Calculated properties

[vdW-DF-cx] hexagonal Cu4V3 in P6/mmm, No. 191: density of states within about 0.2 eV of the Fermi level = 0.679 states/eV per atom
[N12-SX] bcc V, bcc starting configuration: density of states within about 0.2 eV of the Fermi level = 1.184 states/eV per atom, mean Fermi velocity = 6.092 10⁵ m/s
[r²SCAN+rVV10] tetragonal Pb2In2KCs in P4mm, No. 99 (remark: doubtful): density of states within about 0.2 eV of the Fermi level = 0.175 states/eV per atom
[LDA+SOC] W2SiGe in P2/m: density of states within about 0.2 eV of the Fermi level = 0.657 states/eV per atom, mean Fermi velocity = 6.298 10⁵ m/s
[r²SCAN-L] hexagonal InTi6Sb2 in P-62m, No. 189: density of states within about 0.2 eV of the Fermi level = 0.575 states/eV per atom
[PBEsol] rhombohedral Sn2AsSe in R-3m, No. 166: density of states within about 0.2 eV of the Fermi level = 0.557 states/eV per atom, mean Fermi velocity = 6.846 10⁵ m/s, Drude plasma energy (mean over directions) = 6.425 eV, Drude plasma energy (in the basal plane) = 6.585 eV, Drude plasma energy (along c) = 6.091 eV, resistivity times mean free path, ρλ (mean over directions) = 10.24 10⁻¹⁶ Ω m²
[LDA] orthorhombic NbTiSi4 in F222, No. 22: density of states within about 0.2 eV of the Fermi level = 0.256 states/eV per atom
[r²SCAN] rhombohedral Pt3Ba in R-3m, No. 166: density of states within about 0.2 eV of the Fermi level = 0.503 states/eV per atom, Drude plasma energy (mean over directions) = 5.553 eV, Drude plasma energy (in the basal plane) = 6.712 eV, Drude plasma energy (along c) = 1.555 eV, resistivity times mean free path, ρλ (mean over directions) = 12.77 10⁻¹⁶ Ω m², resistivity times mean free path, ρλ (in the basal plane) = 8.755 10⁻¹⁶ Ω m²
[r²SCAN] Hf2RuPd in P4/mmm: density of states within about 0.2 eV of the Fermi level = 0.664 states/eV per atom, mean Fermi velocity = 4.942 10⁵ m/s, Drude plasma energy (mean over directions) = 5.543 eV, Drude plasma energy (in the basal plane) = 5.016 eV, Drude plasma energy (along c) = 6.469 eV, resistivity times mean free path, ρλ (mean over directions) = 9.313 10⁻¹⁶ Ω m²
[LDA] tetragonal La2In in I4/mmm, No. 139: density of states within about 0.2 eV of the Fermi level = 1.050 states/eV per atom, mean Fermi velocity = 3.847 10⁵ m/s
[r²SCAN] orthorhombic Al2Rh in Cmcm, No. 63: density of states within about 0.2 eV of the Fermi level = 0.257 states/eV per atom, Drude plasma energy (mean over directions) = 5.255 eV, resistivity times mean free path, ρλ (mean over directions) = 14.63 10⁻¹⁶ Ω m²
[TM] Y3MoRu4 in P4/mmm: density of states within about 0.2 eV of the Fermi level = 0.573 states/eV per atom
[MVS] monoclinic V2MnS6 in C2/m, No. 12: density of states within about 0.2 eV of the Fermi level = 0.563 states/eV per atom, spin polarisation near the Fermi level = 27.09 %, largest spin moment on one atom = 3.194 μB
[LDA] tetragonal In2Au5Ag in I4/mmm, No. 139: density of states within about 0.2 eV of the Fermi level = 0.311 states/eV per atom
[PBEsol] CGeSi6 in R3m: density of states within about 0.2 eV of the Fermi level = 0.065 states/eV per atom
[r²SCAN+SOC] Sr2Pd in I4/mmm (remark: doubtful): density of states within about 0.2 eV of the Fermi level = 0.574 states/eV per atom, mean Fermi velocity = 4.164 10⁵ m/s
[vdW-DF3-opt1] hexagonal SnNi3, biaxial ε∥ = +0.8%, (0001) plane: density of states within about 0.2 eV of the Fermi level = 0.597 states/eV per atom, energy relative to the unstrained cell = 1.432 meV/atom, mean in-plane stress, positive in tension = 2.469 GPa
[r²SCAN+SOC] tetragonal CoTa2 in I4/mcm, No. 140, (110)-plane biaxial strain: +2%, cell clamped out of plane (remark: doubtful: the average over energy may be far from the value at the Fermi level itself, and can even change the other way): density of states within about 0.2 eV of the Fermi level = 0.900 states/eV per atom
[HSE12] orthorhombic RuB2, biaxial ε∥ = +1%, (010) plane: density of states within about 0.2 eV of the Fermi level = 0.107 states/eV per atom
[r²SCAN+rVV10] gamma′-Co4N: density of states within about 0.2 eV of the Fermi level = 0.970 states/eV per atom, spin polarisation near the Fermi level = -79.56 %, largest spin moment on one atom = 2.098 μB [lab value: Co4N (Pm-3m): ordered moment 1.75 μB (film, for Co, 17 K, polarised neutron reflectivity at 0.5 T)]
[HSE06] MoSi2-type PdTi2 in I4/mmm, No. 139, biaxial ε∥ = -1.5%, (100) plane: density of states within about 0.2 eV of the Fermi level = 0.457 states/eV per atom, mean Fermi velocity = 5.754 10⁵ m/s, energy relative to the unstrained cell = 6.306 meV/atom, mean in-plane stress, positive in tension = -4.003 GPa
[r²SCAN] hexagonal PtLaAs in P6_3/mmc, No. 194 (remark: doubtful): density of states within about 0.2 eV of the Fermi level = 0.269 states/eV per atom
[r²SCAN+D3(BJ)] trigonal Sn3Ge4C in P3m1, No. 156: density of states within about 0.2 eV of the Fermi level = 0.120 states/eV per atom
[optB86b-vdW] trigonal Sn3Se4Te2 in P-3m1, No. 164: density of states within about 0.2 eV of the Fermi level = 0.236 states/eV per atom